{"compound": "ordered AlAs₀.₇₅P₀.₂₅", "space_group": "P3m1", "method": "GGA-PBEsol", "mean electron mass [electron masses]": 0.36}
{"compound": "ordered Ga₀.₂Al₀.₈Sb", "space_group": "Cm", "system": "+2.4% biaxial strain in the (100) plane, other dimensions held", "method": "GGA-PBE", "mean electron mass [electron masses]": 0.04}
{"compound": "GaZnInO4", "space_group": "R3m", "method": "GGA-PBEsol", "mean electron mass [electron masses]": 0.19, "lab value": "GaZnInO4 (amorphous): electron mass = 0.34 m_e"}
{"compound": "BiCrO3", "space_group": "R32", "method": "PBE+U", "mean electron mass [electron masses]": 1.29}
{"compound": "sodium metasilicate", "space_group": "Cmc2₁", "system": "+2.4% biaxial strain in the (010) plane, other dimensions held", "method": "PBEsol+D3", "mean electron mass [electron masses]": 0.47}
{"compound": "CdZn4S5", "space_group": "P3m1", "system": "+1% biaxial strain in the (0001) plane", "method": "mBJ", "mean electron mass [electron masses]": 0.38}
{"compound": "ZnSnO2", "space_group": "P4mm", "system": "at 1.5 GPa", "method": "PBE+D2", "mean electron mass [electron masses]": 0.50}
{"compound": "ordered Sc₀.₅In₀.₅N", "space_group": "R-3m", "method": "LAK", "mean electron mass [electron masses]": 0.76}
{"compound": "gallium phosphate", "space_group": "I-4", "method": "WC", "mean electron mass [electron masses]": 0.60}
{"compound": "β-bismuth monoiodide", "space_group": "C2/m", "method": "rev-vdW-DF2", "mean electron mass [electron masses]": 0.16, "lab value": "electron mass = 0.15 m_e (2.6e+18 carriers per cm³, in the basal plane, Shubnikov-de Haas cyclotron mass)"}
{"compound": "CaCdPI", "space_group": "Pmm2", "system": "at 1 GPa", "method": "PBE+D3(BJ)", "mean electron mass [electron masses]": 0.24}
{"compound": "AgAuO", "space_group": "Cmme", "system": "+2.4% uniaxial strain along [100]", "method": "GGA-PBE", "mean electron mass [electron masses]": 0.45}
{"compound": "CuGaSiO4", "space_group": "I212121", "system": "at 3 GPa", "method": "GGA-PBEsol", "mean electron mass [electron masses]": 0.54}
{"compound": "boron nitride", "system": "free-standing 2D crystal", "method": "PBEsol+D3(BJ)", "mean electron mass [electron masses]": 0.93}
{"compound": "ordered Ge₀.₂₅Sn₀.₇₅O₂", "space_group": "Pmmm", "method": "PBE+U", "mean electron mass [electron masses]": 0.16}
{"compound": "MgLa₂O₄", "space_group": "I4/mmm", "method": "GGA-PBE", "mean electron mass [electron masses]": 0.63}
{"compound": "Sr₂InVO₆", "space_group": "Fm-3m", "system": "on the lattice of Sr2InTaO6", "method": "GGA-PBE", "mean electron mass [electron masses]": 2.19}
{"compound": "InGa₃Al₂P₂As₄", "space_group": "P1", "system": "+2% uniaxial strain along [100], other dimensions held", "method": "GGA-PBEsol", "mean electron mass [electron masses]": 0.07}
{"compound": "SrCaTiSnO6", "space_group": "I-4", "method": "GGA-PBEsol", "mean electron mass [electron masses]": 0.68}
{"compound": "Ba₃WS₆", "space_group": "Fm-3m", "method": "r²SCAN", "mean electron mass [electron masses]": 0.41}
{"compound": "ordered Sn₀.₅Ge₀.₂₅Si₀.₂₅O₂", "space_group": "Imm2", "method": "revTPSS", "mean electron mass [electron masses]": 0.22}
{"compound": "Mg2TiGeO6", "space_group": "R3", "method": "GGA-PBE", "mean electron mass [electron masses]": 1.35}
{"compound": "KBiGe2O6", "space_group": "I-42m", "system": "on the lattice of KBiHf2O6", "method": "GGA-PBEsol", "mean electron mass [electron masses]": 4.28}
{"compound": "trigonal Se", "space_group": "P3221", "system": "+2% uniaxial strain along [0001], other dimensions held", "method": "optB88-vdW", "mean electron mass [electron masses]": 0.11}
{"compound": "ordered Sn₀.₅Si₀.₅O₂", "space_group": "C2", "system": "+1% uniaxial strain along [010]", "method": "GGA-PBE", "mean electron mass [electron masses]": 0.64}
{"compound": "Sr₂AlSbO₆", "space_group": "Fm-3m", "method": "LAK", "mean electron mass [electron masses]": 0.33}
{"compound": "KNaH2Te2", "space_group": "Pm", "system": "+2.4% uniaxial strain along [010]", "method": "WC", "mean electron mass [electron masses]": 0.30}
{"compound": "ordered Cd₀.₅Zn₀.₅SnO₃", "space_group": "R3", "method": "GGA-PBEsol", "mean electron mass [electron masses]": 0.18}
{"compound": "ordered Ga₀.₅Al₀.₅N", "space_group": "R3m", "system": "+3% biaxial strain in the (0001) plane", "method": "DFT-LDA", "mean electron mass [electron masses]": 0.22}
{"compound": "yttrium niobate", "space_group": "I-4m2", "method": "GGA-PBEsol", "remark": "doubtful", "mean electron mass [electron masses]": 0.46}
{"compound": "ordered InP₀.₇₅As₀.₂₅", "space_group": "Cm", "system": "+0.5% biaxial strain in the (001) plane", "method": "rSCAN", "mean electron mass [electron masses]": 0.06}
{"compound": "Sc₄GeO₈", "space_group": "C2/m", "method": "DFT-LDA", "remark": "doubtful", "mean electron mass [electron masses]": 2.09}